Calculated properties

PET-OMat-S (machine-learned potential) predicts that Pb5SSe3Te in R3m has an elastic constant C44 of 35.67 GPa, a Poisson's ratio (Hill average) of 0.281, a longitudinal speed of sound in a polycrystal of 3.048 km/s, a transverse speed of sound in a polycrystal of 1.683 km/s and an elastic Debye temperature of 178.9 K. SevenNet-0 (machine-learned potential) predicts that Rb<sub>5</sub>CuO<sub>2</sub>Te in P4/mmm (on the lattice of Cs5CuO2Te) has an elastic constant C44 of 6.45 GPa, a Poisson's ratio (Hill average) of 0.242, a longitudinal speed of sound in a polycrystal of 2.405 km/s, a transverse speed of sound in a polycrystal of 1.403 km/s and an elastic Debye temperature of 137.4 K. PET-OMAD-S (machine-learned potential) gives the Ca-Ag-Al compound Ca<sub>2</sub>Ag<sub>5</sub>Al<sub>2</sub> in P4/mmm an elastic constant C44 of 22.10 GPa, a Poisson's ratio (Hill average) of 0.406, a longitudinal speed of sound in a polycrystal of 3.662 km/s, a transverse speed of sound in a polycrystal of 1.456 km/s and an elastic Debye temperature of 180.3 K. PET-OMat-S (machine-learned potential) predicts that the Eu-Pt compound EuPt in P6<sub>3</sub>/mmc has an elastic constant C44 of 31.67 GPa, a Poisson's ratio (Hill average) of 0.306, a longitudinal speed of sound in a polycrystal of 3.125 km/s, a transverse speed of sound in a polycrystal of 1.651 km/s and an elastic Debye temperature of 185.4 K. MACE-MPA-0+D3(BJ) (machine-learned potential) gives CsTlHg<sub>2</sub>Sb<sub>2</sub> (cesium thallium mercury antimonide) in P-3m1 an elastic constant C44 of 15.00 GPa, a Poisson's ratio (Hill average) of 0.302, a longitudinal speed of sound in a polycrystal of 2.062 km/s, a transverse speed of sound in a polycrystal of 1.099 km/s and an elastic Debye temperature of 113.1 K. DFT (PBEsol) gives Ba2IrZnO6 in No. 225 an elastic constant C44 of 76.27 GPa, a largest spin moment on one atom of 1.280 μB, a Poisson's ratio (Hill average) of 0.310, a longitudinal speed of sound in a polycrystal of 5.298 km/s, a transverse speed of sound in a polycrystal of 2.781 km/s and an elastic Debye temperature of 393.1 K. DFT (PBEsol) gives GaAl<sub>4</sub>BSb<sub>6</sub> in P3m1 an elastic constant C44 of 27.37 GPa, a Poisson's ratio (Hill average) of 0.274, a Vickers hardness (empirical estimate) of 4.583 GPa, a longitudinal speed of sound in a polycrystal of 4.578 km/s, a transverse speed of sound in a polycrystal of 2.554 km/s and an elastic Debye temperature of 281.0 K. SevenNet-l3i5 (machine-learned potential) predicts that the Zr-V-Cr compound ZrV<sub>5</sub>Cr<sub>2</sub> in I4/mmm has an elastic constant C44 of 21.33 GPa and a Poisson's ratio (Hill average) of 0.417. MACE-MPA-0 (machine-learned potential) predicts that Mg<sub>3</sub>Zn<sub>3</sub>Se<sub>2</sub>Te<sub>4</sub> in P3m1 has an elastic constant C44 of 14.64 GPa, a Poisson's ratio (Hill average) of 0.324, a longitudinal speed of sound in a polycrystal of 3.903 km/s, a transverse speed of sound in a polycrystal of 1.991 km/s and an elastic Debye temperature of 214.3 K. Stillinger-Weber (force field) predicts that Zn<sub>5</sub>HgSe<sub>3</sub>Te<sub>3</sub> in P3m1 has an elastic constant C44 of 21.31 GPa, a Poisson's ratio (Hill average) of 0.327, a longitudinal speed of sound in a polycrystal of 4.066 km/s, a transverse speed of sound in a polycrystal of 2.062 km/s and an elastic Debye temperature of 231.3 K. HSE06 hybrid DFT gives Mn2Al2Si in P-3m1 (remark: doubtful) an elastic constant C44 of 58.38 GPa, a Poisson's ratio (Hill average) of 0.269, a longitudinal speed of sound in a polycrystal of 5.530 km/s, a transverse speed of sound in a polycrystal of 3.107 km/s and an elastic Debye temperature of 410.3 K. PET-OMAD-S (machine-learned potential) gives Pd<sub>2</sub>S<sub>3</sub> (palladium sulfide) in R-3 an elastic constant C44 of 25.30 GPa, a Poisson's ratio (Hill average) of 0.324, a longitudinal speed of sound in a polycrystal of 4.256 km/s, a transverse speed of sound in a polycrystal of 2.171 km/s and an elastic Debye temperature of 277.1 K. PET-OMat-S (machine-learned potential) gives the Pt-Cu compound PtCu<sub>6</sub> in R-3 an elastic constant C44 of 39.81 GPa, a Poisson's ratio (Hill average) of 0.360, a longitudinal speed of sound in a polycrystal of 4.487 km/s, a transverse speed of sound in a polycrystal of 2.095 km/s and an elastic Debye temperature of 303.0 K. MACE-MPA-0 (machine-learned potential) gives the W-Pt-Sn compound WPt<sub>6</sub>Sn in P4/mmm an elastic constant C44 of 42.15 GPa, a Poisson's ratio (Hill average) of 0.386, a longitudinal speed of sound in a polycrystal of 3.882 km/s, a transverse speed of sound in a polycrystal of 1.672 km/s and an elastic Debye temperature of 221.7 K. SevenNet-0 (machine-learned potential) gives the Sc-Pt-Ga compound ScPt<sub>2</sub>Ga<sub>7</sub> in I4/mmm an elastic constant C44 of 12.74 GPa, a Poisson's ratio (Hill average) of 0.424, a longitudinal speed of sound in a polycrystal of 3.523 km/s, a transverse speed of sound in a polycrystal of 1.282 km/s and an elastic Debye temperature of 165.8 K. SevenNet-0+D3(BJ) (machine-learned potential) gives Hg<sub>2</sub>Zn<sub>2</sub>SeTe<sub>3</sub> in P3m1 an elastic constant C44 of 8.66 GPa, a Poisson's ratio (Hill average) of 0.401, a longitudinal speed of sound in a polycrystal of 2.945 km/s, a transverse speed of sound in a polycrystal of 1.196 km/s and an elastic Debye temperature of 129.5 K. Measurements on CrBiO3 (C2/c) find an ordered moment of 2.55 μB (for Cr, by neutron diffraction). DFT (PBEsol) gives CrBiO<sub>3</sub> (chromium bismuth oxide) in Pm-3m (remark: not the ground state) an elastic constant C44 of 66.66 GPa, a largest spin moment on one atom of 2.286 μB, a Poisson's ratio (Hill average) of 0.315, a longitudinal speed of sound in a polycrystal of 5.924 km/s, a transverse speed of sound in a polycrystal of 3.079 km/s and an elastic Debye temperature of 457.2 K. DFT (PBEsol) gives the Sc-Pd-Zn compound Sc<sub>2</sub>PdZn in Fm-3m an elastic constant C44 of 51.72 GPa, a Poisson's ratio (Hill average) of 0.323, a longitudinal speed of sound in a polycrystal of 5.089 km/s, a transverse speed of sound in a polycrystal of 2.600 km/s and an elastic Debye temperature of 332.5 K. PET-MAD-S 1.6 (machine-learned potential) predicts that TaW7 in I4/mmm has an elastic constant C44 of 118.1 GPa, a Poisson's ratio (Hill average) of 0.273, a longitudinal speed of sound in a polycrystal of 4.482 km/s, a transverse speed of sound in a polycrystal of 2.504 km/s and an elastic Debye temperature of 328.2 K. SevenNet-l3i5 (machine-learned potential) predicts that InB<sub>5</sub>AsSb<sub>5</sub> in P3m1 has an elastic constant C44 of 31.22 GPa, a Poisson's ratio (Hill average) of 0.255, a Vickers hardness (empirical estimate) of 5.520 GPa, a longitudinal speed of sound in a polycrystal of 4.319 km/s, a transverse speed of sound in a polycrystal of 2.476 km/s and an elastic Debye temperature of 302.8 K. PET-OMat-S (machine-learned potential) predicts that CaFeBi<sub>2</sub>O<sub>6</sub> (calcium iron bismuth oxide) in R3 has an elastic constant C44 of 54.03 GPa, a Poisson's ratio (Hill average) of 0.307, a longitudinal speed of sound in a polycrystal of 4.923 km/s, a transverse speed of sound in a polycrystal of 2.596 km/s and an elastic Debye temperature of 355.1 K. PET-OMat-S (machine-learned potential) predicts that MnCo7 in I4/mmm has an elastic constant C44 of 119.9 GPa, a Poisson's ratio (Hill average) of 0.367, a longitudinal speed of sound in a polycrystal of 5.209 km/s, a transverse speed of sound in a polycrystal of 2.386 km/s and an elastic Debye temperature of 357.5 K. DFT (PBEsol) gives In<sub>3</sub>Ga<sub>3</sub>N<sub>2</sub>As<sub>4</sub> in P3m1 an elastic constant C44 of 30.31 GPa, a Poisson's ratio (Hill average) of 0.297, a Vickers hardness (empirical estimate) of 5.492 GPa, a longitudinal speed of sound in a polycrystal of 4.650 km/s, a transverse speed of sound in a polycrystal of 2.498 km/s and an elastic Debye temperature of 301.3 K. MACE-MPA-0 (machine-learned potential) predicts that BaPbTa<sub>2</sub>O<sub>6</sub> (barium lead tantalum oxide) in P4/mmm has an elastic constant C44 of 50.98 GPa, a Poisson's ratio (Hill average) of 0.327, a longitudinal speed of sound in a polycrystal of 5.219 km/s, a transverse speed of sound in a polycrystal of 2.645 km/s and an elastic Debye temperature of 366.5 K.